Simulation summary

With GGA-PBEsol, we obtain for ScN (P63/mmc) (started as P-3m1) a cell volume per atom of 11 A^3/atom. In experiments on ScN (Fm-3m), the volume is 10.94 Å³/atom (diffraction). With GGA-PBEsol, we obtain for B2 MgLa (Pm-3m, no. 221) a cell volume per atom of 30 A^3/atom. As measured, it has a volume of 31.29 Å³/atom (diffraction).